Calculated properties

With PBEsol, we obtain for Na2ZnHfO4 [C2/m] (+1.2% shear strain between [010] and [100]) (remark: without LO-TO splitting) a highest phonon wavenumber at q = 0 (without LO–TO splitting) of 603 cm⁻¹. With PBE+D3(BJ), we obtain for SeS2 [C2] (+2% biaxial strain in the (010) plane, other dimensions held) (remark: without LO-TO splitting) a highest phonon wavenumber at q = 0 (without LO–TO splitting) of 432 cm⁻¹. Calculations on AlScN2 [R-3m] (+1% uniaxial strain along [11-20]) with r2SCAN (remark: without LO-TO splitting) yield a highest phonon wavenumber at q = 0 (without LO–TO splitting) of 698 cm⁻¹. Calculations on LiHNb2O6 [R3] with PBE (remark: without LO-TO splitting) yield a highest phonon wavenumber at q = 0 (without LO–TO splitting) of 1228 cm⁻¹. Calculations on Ti2ZrN3 [P-3m1] (at 5 GPa) with PET-OMat-S (machine-learned potential) (remark: without LO-TO splitting) yield a highest phonon wavenumber at q = 0 (without LO–TO splitting) of 571 cm⁻¹. Calculations on WMoO5 [I4mm] with MACE-MPA-0 (machine-learned potential) (remark: without LO-TO splitting) yield a highest phonon wavenumber at q = 0 (without LO–TO splitting) of 908 cm⁻¹. With PBE, we obtain for NbVLi2O6 [R-3] (remark: without LO-TO splitting) a highest phonon wavenumber at q = 0 (without LO–TO splitting) of 839 cm⁻¹. With PBEsol, we obtain for cubic perovskite SnKI3 [Pm-3m] (at 4 GPa) (remark: doubtful: the k-mesh, or the interpolation on it, may be too coarse; without LO-TO splitting) a highest phonon wavenumber at q = 0 (without LO–TO splitting) of 133 cm⁻¹. With PET-MAD-S 1.6 (machine-learned potential), we obtain for Mo2TaN3 [P-3m1] (remark: without LO-TO splitting) a highest phonon wavenumber at q = 0 (without LO–TO splitting) of 529 cm⁻¹. Calculations on AlGaP2 [P-4m2] (+2% biaxial strain in the (001) plane) with PBE (remark: without LO-TO splitting) yield a highest phonon wavenumber at q = 0 (without LO–TO splitting) of 414 cm⁻¹. With SevenNet-0+D3(BJ) (machine-learned potential), we obtain for SrPbHf2O6 [P4/mmm] (remark: without LO-TO splitting) a highest phonon wavenumber at q = 0 (without LO–TO splitting) of 779 cm⁻¹. In the lab, GaSb (F-43m) shows a highest zone-centre phonon of 226 cm⁻¹ (by Raman scattering, on a bulk sample). Calculations on GaSb (+2.4% biaxial strain in the (110) plane) with PBE+D4 (remark: doubtful: the pseudopotential, basis or grid may have caused an error; without LO-TO splitting) yield a highest phonon wavenumber at q = 0 (without LO–TO splitting) of 218 cm⁻¹. Calculations on Ag2NaBr2I [P3m1] with SevenNet-0 (machine-learned potential) (remark: without LO-TO splitting) yield a highest phonon wavenumber at q = 0 (without LO–TO splitting) of 145 cm⁻¹. With PBEsol, we obtain for MoCu [P4/mmm] (remark: without LO-TO splitting) a highest phonon wavenumber at q = 0 (without LO–TO splitting) of 258 cm⁻¹. Calculations on Hf3P2S3 [P-62m] with PBEsol (remark: without LO-TO splitting) yield a highest phonon wavenumber at q = 0 (without LO–TO splitting) of 406 cm⁻¹. With PET-OMAD-S (machine-learned potential), we obtain for HfTi2CN2 [P3m1] (remark: without LO-TO splitting) a highest phonon wavenumber at q = 0 (without LO–TO splitting) of 652 cm⁻¹. With LDA, we obtain for a 2D sheet of GaTlS2 (-1% biaxial strain in its plane) (remark: without LO-TO splitting) a highest phonon wavenumber at q = 0 (without LO–TO splitting) of 332 cm⁻¹. Experiment gives unstrained NbP (non-centrosymmetric body-centred tetragonal (NbAs type), I41md) a highest zone-centre phonon of 389.2 cm⁻¹ (single crystal, 300 K, polarized micro-Raman). With PBEsol, we obtain for NbP [I4_1md] (+1.6% biaxial strain in the (001) plane, other dimensions held) (remark: without LO-TO splitting) a highest phonon wavenumber at q = 0 (without LO–TO splitting) of 379 cm⁻¹. With MACE-MPA-0 (machine-learned potential), we obtain for Li3Ag [Fm-3m] (+0.8% biaxial strain in the (001) plane) (remark: without LO-TO splitting) a highest phonon wavenumber at q = 0 (without LO–TO splitting) of 332 cm⁻¹. With SevenNet-0 (machine-learned potential), we obtain for Y2BeP2S [P-6m2] (remark: without LO-TO splitting) a highest phonon wavenumber at q = 0 (without LO–TO splitting) of 806 cm⁻¹. Calculations on Hg2SSe [P3m1] (+1.2% biaxial strain in the (0001) plane) with Stillinger-Weber (force field) (remark: without LO-TO splitting) yield a highest phonon wavenumber at q = 0 (without LO–TO splitting) of 334 cm⁻¹. In the lab, unstrained CoSi (P213) shows a highest zone-centre phonon of 420 cm⁻¹ (single crystal, infrared reflectivity). Calculations on FeSi-type CoSi (+1% biaxial strain in the (001) plane, other dimensions held) with PBE (remark: without LO-TO splitting) yield a highest phonon wavenumber at q = 0 (without LO–TO splitting) of 411 cm⁻¹. With r2SCAN, we obtain for Ga2AlPAs2 [P3m1] (+0.75% biaxial strain in the (11-20) plane) (remark: without LO-TO splitting) a highest phonon wavenumber at q = 0 (without LO–TO splitting) of 412 cm⁻¹. With GFN1-xTB (tight binding), we obtain for Ge7Si3 [R3m] (remark: without LO-TO splitting) a highest phonon wavenumber at q = 0 (without LO–TO splitting) of 376 cm⁻¹. Calculations on Pd2CuSn [P-6m2] with PET-OMat-S (machine-learned potential) (remark: without LO-TO splitting) yield a highest phonon wavenumber at q = 0 (without LO–TO splitting) of 206 cm⁻¹. Calculations on AgSbSeTe [P3m1] (+2% biaxial strain in the (0001) plane) with PBE (remark: without LO-TO splitting) yield a highest phonon wavenumber at q = 0 (without LO–TO splitting) of 138 cm⁻¹. Calculations on a 2D sheet of BSb (-1% biaxial strain in its plane) with r2SCAN (remark: without LO-TO splitting) yield a highest phonon wavenumber at q = 0 (without LO–TO splitting) of 755 cm⁻¹. With r2SCAN, we obtain for Ge2Si [I-4m2] (-1% biaxial strain in the (110) plane) (remark: without LO-TO splitting) a highest phonon wavenumber at q = 0 (without LO–TO splitting) of 413 cm⁻¹. With r2SCAN, we obtain for rock-salt TaC [Fm-3m] (remark: without LO-TO splitting) a highest phonon wavenumber at q = 0 (without LO–TO splitting) of 541 cm⁻¹. With CHGNet 0.3.0 (machine-learned potential), we obtain for ZnCd3Se4 [Pm] (at 2 GPa) (remark: without LO-TO splitting) a highest phonon wavenumber at q = 0 (without LO–TO splitting) of 182 cm⁻¹. Calculations on rutile WO2 with PBEsol (remark: without LO-TO splitting) yield a highest phonon wavenumber at q = 0 (without LO–TO splitting) of 735 cm⁻¹. Calculations on rock salt HfN with LDA (remark: without LO-TO splitting) yield a highest phonon wavenumber at q = 0 (without LO–TO splitting) of 516 cm⁻¹.